| compound | space group | system | theory | result | measured |
|---|---|---|---|---|---|
| VSe | P63/mmc | - | HSE06 hybrid DFT | calculated electronic band gap 2.7 eV | - |
| wurtz-stannite Ag2CdSiS4 | - | - | HSE06 hybrid DFT | calculated electronic band gap 2.2 eV | band gap 2.56 eV (powder, diffuse reflectance) |
| GaPSe2S2 | P222 | - | HSEsol | calculated electronic band gap 2.6 eV | - |
| SnS2 | P21/c | - | AMSET (on r²SCAN's bands) | electron mobility in the photodiode 40.0 cm2/V·s; photodiode hole mobility μh 1.1 cm2/V·s | - |
| Ca3SnTe4 | P4/mmm | (110) surface | r²SCAN+rVV10 | E_surf 0.4 J/m² | - |
| CuAlSnS4 | Imma | - | AMSET without the carriers' screening of phonons (r²SCAN's bands fitted to HSE06's, with spin-orbit coupling) | Fröhlich scattering fraction for holes in the impurity-free crystal at 600 K 93 %; thermoelectric power factor (PF) anisotropy ratio, best/worst axis, with hole doping optimized for the best axis (AMSET, T = 600 K) 1.1; p-type PF_max (AMSET, best axis, 600 K) 31.1 μW/(cm K²); p-type conductivity at p = 10¹⁹ cm⁻³ and 600 K (AMSET) 13 S/cm; μp from AMSET at 600 K and 10¹⁹ holes/cm³ 8 cm2/V·s | - |
| Ag2InAlTe4 | I-4 | - | strained cells' stresses (r²SCAN+rVV10) | longitudinal modulus CL as entered in AMSET 67 GPa | - |
| NaSn3Se4 | I4/mmm | - | r²SCAN+rVV10 | bulk modulus B 55 GPa | - |
| B2 PtAl | Pm-3m | - | r²SCAN, from the Fermi surface | average plasma frequency 8.26 eV | - |
| Ca2MgAs2 | Cmc21 | - | r²SCAN+rVV10 | ΔEf -1.3 eV atom⁻¹ | - |
| LaZn3As3 | Pnma | - | phonons at Γ and the response to a field (r²SCAN) | εs (AMSET input) 30.7; effective PO phonon energy ħω_PO 21 meV | - |
| NaTl3Te2 | C2/m | - | HSE06 hybrid DFT | calculated electronic band gap 0.9 eV | - |
| Ca3Cu2O5 | Immm | - | r²SCAN+U | maximum local magnetic moment 0.55 μB; magnetisation μ0M 0.00 T; energy by which FM order is favored over the best competing order -155 meV per magnetic atom | - |
| Ho4SeS2 | R-3m | - | r2SCAN meta-GGA | volume 23 A^3/atom | - |
| delafossite CuInO2 | R-3m | - | HSE06 with spin-orbit coupling where it matters, at 300 K | n-type DOS effective mass md* at the HSE06 level 0.46 m₀ | - |
| In3GaN4 | Cm | - | r2SCAN meta-GGA | bulk modulus B 150 GPa | - |
| α-Eu2GeS4 | - | - | r2SCAN meta-GGA | crystallographic density Dx 4.88 g/cm^3; energy relative to competing phases 5 meV/atom; cohesive energy 4.46 eV atom⁻¹ | density 4.889 g/cm³ (α, monoclinic, 298 K, calculated from X-ray cell) |
| RhCu4 | R-3m | - | r2SCAN meta-GGA | ΔEf 0.0 eV atom⁻¹ | - |
| RbNaCrO4 | P31c | - | HSE06 hybrid DFT | optical birefringence at a wavelength of 193 nm based on the HSE06 electronic structure 0.017; real part of the complex refractive index at 193 nm from HSE06 bands 2.02 | - |
| KZnAs | P63/mmc | - | r²SCAN+rVV10 | crystallographic density Dx 3.86 g/cm^3; energy relative to competing phases -100 meV/atom; cohesive energy 2.48 eV atom⁻¹ | - |
| Y4PtCu3 | Pmm2 | - | r²SCAN, with independent particles | thin-film extinction coefficient (k) at λ = 365 nm 1.93; thin-film refractive index (n) at λ = 365 nm 2.04 | - |
| ScHf3Co8 | R3m | (10-17) surface | r2SCAN meta-GGA | E_surf 2.5 J/m² | - |
| corundum-type In2O3 | R-3c | - | r²SCAN+rVV10 | bulk modulus B 181 GPa | bulk modulus 215.1 GPa (hexagonal) |
| Mn3FeGe2 | Ibam | - | r²SCAN+rVV10 | crystallographic density Dx 7.04 g/cm^3; energy relative to competing phases 15 meV/atom; cohesive energy 4.09 eV atom⁻¹; DOS at EF 0.73 per eV per atom | - |
| HfSi2O6 | C2/c | (11-1) surface | r2SCAN meta-GGA | E_surf 1.1 J/m² | - |
| La2SnSe | I41/amd | - | r2SCAN meta-GGA | mean free path above which phonons carry half of the heat at 300 K (Boltzmann transport, r²SCAN) 44.5 nm; r2SCAN BTE 4ph share of heat-carrying phonon scattering at T = 300 K 15.1 % | - |
| SrSn2O5 | Pbam | - | Boltzmann equation in the hybrid HSE06 | coherence fraction κC/κL at 300 K (HSE06, BTE) 8.47 %; ratio of maximum to minimum directional lattice thermal conductivity at 300 K from the Boltzmann transport equation with HSE06 1.87; lowest directional lattice thermal conductivity at 300 K from the Boltzmann transport equation with HSE06 3.57 W/(m K); HSE06-BTE average phonon linewidth normalized by frequency at 300 K 1.67 %; directionally averaged HSE06 κL at 300 K 5.38 W/(m K) | - |
| Li4Ba3Bi4 | Immm | - | r²SCAN+rVV10 | volume 30 A^3/atom | - |
| ZrO2 | P42/nmc | - | HSE06 hybrid DFT | calculated electronic band gap 5.7 eV | band gap 5.8 eV (tetragonal) |
| hcp Cd | - | - | r2SCAN meta-GGA | ΔEf 0.0 eV atom⁻¹ | Cd (α): formation enthalpy -0.14 kcal/mol |
| Al2CS | I-42d | - | an NMR calculation (GIPAW in r²SCAN-L) | Ω(¹³C) 14.2 ppm | - |
| Zr2Be2Tl | Cmmm | - | r2SCAN meta-GGA | volume 17 A^3/atom | - |